Calculated properties

Compound & Space group & System & lab value & Method & Remark & Result \\
\hline
ordered Mg0.25Zn0.75S & P-43m & - & Mg0.25Zn0.75S (alloy, P63mc): band gap = 3.95 eV (film, 300 K, optical transmission) & DD-r²SCANH with spin-orbit coupling & - & theoretical bandgap 4.24 eV \\
FeOCl-type TiNBr & - & - & - & BSE on r²SCAN & - & N K-edge linear dichroism 2.72 Mb; Bethe-Salpeter exciton binding energy E_b of the first N 1s absorption peak -0.5 eV \\
NiLi2O3(131) slab & C2/m & no spin & - & r²SCAN+U & - & ionization potential (IP) 6.01 eV \\
Cd3Te2S & P3m1 & - & - & phonons at Γ and the response to a field (r²SCAN+rVV10) & - & total (electronic + ionic) dielectric constant passed to AMSET 10.6; effective polar optical phonon energy 25 meV \\
ZnS & R3m & - & volume = 19.78 Å³/atom (48-layer polytype, diffraction) & r²SCAN+rVV10 & - & average volume per atom 19.3 A^3/atom \\
HfZr2Si2 & P4/mbm & (210) surface & - & r2SCAN & - & surface formation energy 2.28 J/m² \\
Ni3CuO4 & Cmmm & - & - & r²SCAN+U & the magnetic order is undecided & magnetic moment 0.00 μB per atom \\
HfCr2 & Fd-3m & - & - & r2SCAN & - & average volume per atom 15.7 A^3/atom \\
InAsO4 & P21/c & - & InAsO4 (phase not stated): formation enthalpy = -233.8 kcal/mol (298 K) & r2SCAN & - & formation enthalpy -1.50 eV/atom \\
In3Si23 & Pm-3n & - & - & r2SCAN & - & incompressibility 87 GPa \\
Nb12TlAs4Te12 & Cm & - & - & r²SCAN+rVV10 & - & theoretical bandgap 0.00 eV \\
Ta2ZrC2 & R-3m & - & - & r2SCAN & - & formation enthalpy -0.83 eV/atom \\
AgDyTe2 & P-42_1m & - & - & r2SCAN & - & modulus of rigidity 23 GPa; elastic modulus (E) 58 GPa \\
GaCrO3 & R-3 & temperature: 600 & - & r²SCAN+U & - & 4-phonon to total scattering rate ratio τ_4ph⁻¹/τ_tot⁻¹ for heat-carrying modes (phonon BTE, r2SCAN+U, 600 K) 8.6 %; phonon mean free path at 50% cumulative lattice thermal conductivity at 600 K (BTE, r2SCAN+U) 28.2 nm \\
CuHg2GaS4 & I-4 & - & - & r2SCAN & - & theoretical bandgap 0.18 eV \\
NbSe2Br2 & P-1 & - & - & r²SCAN+rVV10 & - & magnetic moment 0.00 μB per atom \\
CoCa3N3 & P6_3/m & - & - & r2SCAN & - & formation enthalpy -0.85 eV/atom \\
CdSb2 & I4122 & - & - & r²SCAN+rVV10 & - & magnetic moment 0.00 μB per atom \\
Hg7Au3 & Im-3m & - & - & r2SCAN & - & modulus of rigidity 9 GPa; elastic modulus (E) 25 GPa \\
Sn4Ga2Mn6Th(11-22) slab & P6/mmm & - & - & r2SCAN & - & surface formation energy 1.12 J/m² \\
chalcostibite CuSbS2 & - & - & - & derived from AMSET without the carriers' screening of phonons (r²SCAN's bands fitted to HSE06's, with spin-orbit coupling), and from the phonons' Boltzmann equation (r²SCAN+rVV10) & - & n-type zT_max at 600 K with κ_lat extrapolated from 300 K 0.854 \\
Sn2Pd3Ba & P6mm & - & - & r2SCAN & - & modulus of rigidity 27 GPa; elastic modulus (E) 73 GPa \\
SrZn2O3 & Pmn21 & - & - & r2SCAN & without LO-TO splitting & ω_max(Γ) 617 cm⁻¹ \\
Ga4CdAs4S & R3m & - & - & DD-RSH-CAM with spin-orbit coupling & - & theoretical DD-RSH-CAM minimum direct gap minus fundamental gap 0.00 eV \\
BiCeSrBaO6 & P-1 & - & - & HSE06 & - & theoretical bandgap 1.23 eV \\
Sn6Cu23 & Fm-3m & - & - & r2SCAN & - & average volume per atom 14.1 A^3/atom \\
GaFeBi2O6 & P1 & - & - & r²SCAN+U & - & formation enthalpy -1.64 eV/atom \\
RuYCaSrO6 & P2_1 & temperature: 300 & - & r2SCAN & without scattering by spins & phonon thermal conductivity κ_ph in the direction where it is highest, from the Boltzmann equation with r2SCAN at 300 K 2.98 W/m·K; mean κ_lat at 300 K with no phonon–isotope scattering (r2SCAN phonon BTE) 2.92 W/m·K; κ_ph,a (300 K, r2SCAN BTE) 2.88 W/m·K; b-axis lattice thermal conductivity at 300 K from the Boltzmann transport equation with r2SCAN 2.94 W/m·K; lattice thermal conductivity along [001] at 300 K obtained by solving the BTE with r2SCAN force constants 2.82 W/m·K \\
Ta2PdS6 & C2/m & - & volume = 19.25 Å³/atom (diffraction) & vdW-DF3-opt2 & - & average volume per atom 19.2 A^3/atom \\
GaSm2LiO(001) slab & P4/mmm & - & - & r²SCAN+rVV10 & - & surface formation energy 1.36 J/m² \\
SiSeS & P21/c & - & - & HSE06+D3 & - & magnetic moment 0.00 μB per atom \\
Bi2MgTe4 & R-3m & - & - & r²SCAN+rVV10 & - & lattice thermal conductivity along [001] at 300 K obtained by solving the BTE with r2SCAN force constants 0.61 W/m·K; r2SCAN BTE mean free path Λ_50 at 50% thermal conductivity accumulation at 300 K 17.1 nm; four-phonon scattering fraction for heat-carrying modes at 300 K from the Boltzmann transport equation with r2SCAN 9.2 % \\